Formula & Space group & lab value & Functional & Shear modulus μ [GPa] & Tensile modulus [GPa] \\
\hline
Ca6Cd2As2S5 & R-3m & - & r2SCAN+rVV10 & 39 & 97 \\
ZnAl3SnP5 & P1 & - & r²SCAN & 48 & 121 \\
gallium(III) nitride & - & shear modulus 120 GPa (isotropic average), Young's modulus 308 GPa (single crystal) & r²SCAN & 114 & 287 \\
Pd4Hg5Sb & Cmmm & - & r²SCAN & 8 & 23 \\
Ba15Cu8CdW8O48 & P-4m2 & - & r2SCAN+U & 63 & 163 \\
Fe2B & P-62m & Fe2B (I4/mcm): Young's modulus 300 GPa & r²SCAN & 123 & 309 \\
Hf8O15F2 & C2/c & - & r²SCAN & 88 & 227 \\
Ca2Be(SO4)F4 & Amm2 & - & r2SCAN+rVV10 & 33 & 86 \\
iron diboride & Pmmn & - & r²SCAN & 170 & 424 \\
PrMnB4 & Pbam & - & r²SCAN & 159 & 361 \\
η-MgZn2 & P63/mmc & shear modulus 32.6 GPa (single crystal, Hill average of measured single-crystal elastic constants), Young's modulus 68.65 GPa (hexagonal Laves, polycrystal) & PBEsol & 37 & 95 \\
ZnAl2As2Te & Cmc21 & - & r²SCAN & 36 & 90 \\
Co7Pt24Si & Pm-3m & - & r²SCAN & 90 & 240 \\
ScRhGe & Ima2 & - & r²SCAN & 77 & 197 \\
NiZn5As4 & P-42m & - & r²SCAN & 28 & 75 \\
Sn2Te3 & R-3m & - & r²SCAN & 6 & 17 \\
ScTi3Ni3Pt9 & P4/mmm & - & r²SCAN & 110 & 286 \\
Ba2Y8Fe13 & P-3m1 & - & r²SCAN & 17 & 44 \\
Pd6PtAu2Cd9 & Cmmm & - & r²SCAN & 31 & 85 \\
L12 NiPt3 & - & - & r²SCAN & 95 & 254 \\
Sc15Zr21B4C36 & Cm & - & r²SCAN & 84 & 219 \\
Cu2ReO5 & P-1 & - & r²SCAN & 15 & 40 \\
KTiON & Pca21 & - & r²SCAN & 31 & 79 \\
Nb5Se8 & P63/mmc & - & r2SCAN+rVV10 & 55 & 136 \\